HfWTi<sub>2</sub>C<sub>4</sub> [No. 160] / r2SCAN meta-GGA / density: 9.784 g/cm3 / average nearest-neighbor distance: 2.191 Å / a: 3.120 Å / length of lattice vector c: 30.57 Å / average distance from the Hf site to its 6 nearest neighbors: 2.267 Å
Mg<sub>2</sub>Zn<sub>3</sub>CdSe<sub>4</sub>Te<sub>2</sub> [No. 8] / HSE06 hybrid DFT / density: 4.711 g/cm3 / average nearest-neighbor distance: 2.551 Å / a: 22.23 Å / lattice parameter b: 4.240 Å / length of lattice vector c: 7.356 Å / lattice parameter β (conventional cell): 109.3 °
KLiZnSe<sub>2</sub> [No. 119] / GGA-PBEsol / lowest zone-centre optic mode frequency (negative when imaginary): 77.47 cm⁻¹ / mean clamped-ion dielectric constant: 5.313 / direction-averaged lattice contribution to the thermal conductivity at room temperature: 2.080 W m⁻¹ K⁻¹ / in-plane (⊥ c) lattice thermal conductivity at room temperature: 2.657 W m⁻¹ K⁻¹ / c-axis component of the lattice thermal conductivity tensor at room temperature: 0.925 W m⁻¹ K⁻¹ / average κ<sub>L</sub> at room temperature (isotopically pure): 2.135 W m⁻¹ K⁻¹
Ag3AuInSn [P3m1] / r2SCAN+SOC / DOS near E<sub>F</sub> (about ±0.2 eV): 0.332 states/eV per atom
YIn<sub>3</sub>GaN<sub>5</sub> [No. 160] / AM05 / hole conductivity effective mass (directional harmonic mean): 0.445 m_0
rock-salt titanium carbide [No. 225], ε_[001] = -1.5%, uniaxial / AM05 / mean atomic volume: 10 Å³/atom; vs observed: unstrained TiC (Fm-3m): volume 10.13 Å³/atom (diffraction)
Cu4Fe2SiGeS8 [Pm] / r2SCAN meta-GGA (remark: without LO-TO splitting) / highest phonon wavenumber at q = 0 (without LO–TO splitting): 496 cm⁻¹
MgGa<sub>2</sub>Se<sub>4</sub> (magnesium gallium selenide) [No. 227] / TASK (remark: doubtful) / hole conductivity effective mass (directional harmonic mean): 0.674 m_0
Pb<sub>5</sub>SnS<sub>6</sub> [No. 164], lattice fixed to that of Pb<sub>5</sub>SnSe<sub>6</sub> / DFT-LDA / calculated E<sub>gap</sub>: 0.4 eV
SrGeSO<sub>6</sub> [No. 149] / DFT-LDA / CBM effective mass: 0.50 m_0
MgYNO [No. 26] / HSE06 hybrid DFT / enthalpy of formation: -2.2 eV/atom
NiCuAl [No. 38] / GGA-PBEsol / lowest zone-centre optic mode frequency (negative when imaginary): 80.47 cm⁻¹
Ba<sub>2</sub>Ag<sub>5</sub>LaSe<sub>5</sub>S [No. 8] / GGA-PBEsol (remark: without LO-TO splitting) / highest phonon wavenumber at q = 0 (without LO–TO splitting): 230 cm⁻¹
LiHfIrSn [F-43m] / HLE17 (remark: doubtful) / hole conductivity effective mass (directional harmonic mean): 0.798 m_0
GaAl<sub>2</sub>As<sub>2</sub>Sb [No. 44] / HSE06 hybrid DFT / calculated E<sub>gap</sub>: 1.7 eV
Rb<sub>2</sub>MgC<sub>2</sub>O<sub>6</sub> [No. 166] / r2SCAN meta-GGA / density: 3.639 g/cm3 / average nearest-neighbor distance: 1.647 Å / a: 5.229 Å / length of lattice vector c: 18.22 Å / average distance from the Rb site to its 6 nearest neighbors: 2.827 Å
ScOBr (scandium oxybromide) [No. 74] / DFT-LDA / mean atomic volume: 20 Å³/atom; vs observed: ScOBr (Pmmn): volume 20.36 Å³/atom (293 K, diffraction)
ZrTiAg [I4mm] / HSE06 hybrid DFT / elastic stiffness coefficient c<sub>13</sub>: 92.94 GPa / elastic stiffness coefficient c<sub>33</sub>: 147.0 GPa / elastic stiffness coefficient c<sub>44</sub>: 73.27 GPa / Poisson's ratio ν<sub>H</sub> in the Hill approximation: 0.300 / longitudinal sound speed in the polycrystalline material: 5.040 km/s / aggregate shear-wave velocity V<sub>S</sub>: 2.696 km/s
Y<sub>3</sub>Sb<sub>2</sub>Te [No. 164] / PET-OMat-S (machine-learned potential) / elastic stiffness coefficient c<sub>44</sub>: 47.28 GPa / Poisson's ratio ν<sub>H</sub> in the Hill approximation: 0.275 / longitudinal sound speed in the polycrystalline material: 4.158 km/s / aggregate shear-wave velocity V<sub>S</sub>: 2.318 km/s / θ<sub>D</sub>^el: 247.9 K
Cd2Mg2SSe3 [P3m1] / DFT-LDA (remark: doubtful) / static dielectric constant κ: 9
GaGeSb [P-3m1] / HSE06 hybrid DFT / DOS near E<sub>F</sub> (about ±0.2 eV): 0.044 states/eV per atom / VRH shear modulus G: 37.12 GPa / modulus of elasticity (Hill average): 91.20 GPa / elastic stiffness coefficient c<sub>11</sub>: 107.0 GPa / elastic stiffness coefficient c<sub>12</sub>: 31.13 GPa / elastic stiffness coefficient c<sub>13</sub>: 26.02 GPa
Cu<sub>3</sub>Ni<sub>3</sub>Sn<sub>2</sub> [No. 69], +1.5% equibiaxial strain in (100) / r2SCAN meta-GGA / DOS near E<sub>F</sub> (about ±0.2 eV): 0.547 states/eV per atom / average in-plane normal stress (+ tensile, − compressive): 1.621 GPa
pyrophyllite dehydroxylate (Al<sub>2</sub>Si<sub>4</sub>O<sub>11</sub>), ε_[010] = +1.5%, uniaxial / rVV10 (remark: without LO-TO splitting) / highest phonon wavenumber at q = 0 (without LO–TO splitting): 1069 cm⁻¹
NaGeP [No. 186] / r2SCAN meta-GGA / CBM effective mass: 0.28 m_0